Simulation summary

Calculations on a neutral Pd vacancy (12-fold site) in Pd5CdAs (P4/mmm) (28-atom cell) with PBEsol yield a density of states within about 0.4 eV of the Fermi energy of 0.366 states/eV per atom.
With HSE06, we obtain for trigonal ordered Sc₀.₂₅Al₀.₇₅N(11-20) surface (P3m1) (4.8 Å slab) an electron affinity χ of 2.41 eV.
Calculations on a Br atom occupying a S lattice site in hexagonal TiMoS₂Te₂ (P-6m2) (substitution level 1/8) with rev-vdW-DF2 yield a substitutional energy of 1.17 eV.
With rev-vdW-DF2, we obtain for hexagonal BN (P-6m2) a cell volume per atom of 8.8 Å³/atom. Experiment gives BN (F-43m) a volume of 5.91 Å³/atom (diffraction).
With PBE, we obtain for tetragonal Na₃PSe₄ (P-42₁c) a length of lattice vector a of 7.371 Å and a unit cell dimension c of 7.437 Å.
Calculations on delafossite PdCoO₂ with LDA yield a density of states within about 0.4 eV of the Fermi energy of 0.307 states/eV per atom.
With PW91, we obtain for LaY3Zr4O14 (R-3m) (remark: doubtful: it includes the strain energy of another functional's geometry) a mixing enthalpy with respect to Fd-3m La₂Zr₂O₇ and Fd-3m Y₂Zr₂O₇ of 3.067 meV atom⁻¹.
Calculations on monoclinic ScGa₂Al₃N₆ (C2/m) with PBE yield a length of lattice vector a of 5.155 Å, a lattice parameter b of 8.948 Å, a unit cell dimension c of 5.188 Å, a crystal density of 5.131 g/cc, an avg. NN distance r_NN of 2.052 Å and a conventional unit cell angle β of 109.1 °.